Lattice constant c: calculated and measured

HfGeS (P4/nmm)
- calculated, r2SCAN: 7.965 Å
- calculated, PBEsol: 7.874 Å
- lab: 7.94 Å (diffraction)

TlCuF3 (I4/mcm)
- calculated, r2SCAN: 7.847 Å
- lab: 7.866 Å (tetragonal distorted perovskite)

tetragonal WO3 (P4/ncc)
- calculated, PBE: 7.97 Å
- calculated, PBEsol: 7.833 Å
- calculated, r2SCAN: 7.946 Å
- calculated, HSE06: 7.964 Å
- lab: 7.863 Å (diffraction)

BaHgSn (P63/mmc)
- calculated, r2SCAN: 9.676 Å
- lab: 9.721 Å (X-ray diffraction)